[PET-MAD-S 1.6 (machine-learned potential)] ordered Hg0.5Mg0.5Se0.75Te0.25 (#115) (remark: without LO-TO splitting): highest Γ-point phonon frequency = 296 1/cm
[HSE06] BiY2O2 (#139), +2.4% equibiaxial strain in (100), other strain components zero (remark: without LO-TO splitting): highest Γ-point phonon frequency = 521 1/cm
[PBEsol] ordered Cd0.5Hg0.5Se0.5Te0.5 (#6), uniaxial ε_[001] = +1.6%, ε_⊥ = 0 (remark: without LO-TO splitting): highest Γ-point phonon frequency = 166 1/cm
[HSE06] CaScCo2Pb2 (P-3m1) (remark: without LO-TO splitting): highest Γ-point phonon frequency = 236 1/cm
[SevenNet-0 (machine-learned potential)] InAg3Zr4 (#123) (remark: without LO-TO splitting): highest Γ-point phonon frequency = 162 1/cm
[PET-OMAD-S (machine-learned potential)] Ta2Si (ditantalum silicide) (#140), +2.4% equibiaxial strain in (110), other strain components zero (remark: without LO-TO splitting): highest Γ-point phonon frequency = 368 1/cm
[rev-vdW-DF2] ScCuSe2 (#156) (remark: without LO-TO splitting): highest Γ-point phonon frequency = 318 1/cm
[optB86b-vdW] GaSb (gallium antimonide), under biaxial strain of +1% in the (001) plane (remark: without LO-TO splitting): highest Γ-point phonon frequency = 213 1/cm [experiment: unstrained GaSb (zinc blende, F-43m): highest zone-centre phonon 225.6 cm⁻¹ (Raman scattering)]
[PBEsol] LaZn4Ba (#216) (remark: without LO-TO splitting): highest Γ-point phonon frequency = 134 1/cm
[r²SCAN] chalcopyrite zinc tin phosphide (remark: without LO-TO splitting): highest Γ-point phonon frequency = 356 1/cm
[PBEsol] Ga3Sb3Te4Se2 (#2) (remark: without LO-TO splitting): highest Γ-point phonon frequency = 143 1/cm
[PBEsol] Zn3Hg2MgO6 (#156) (remark: without LO-TO splitting): highest Γ-point phonon frequency = 573 1/cm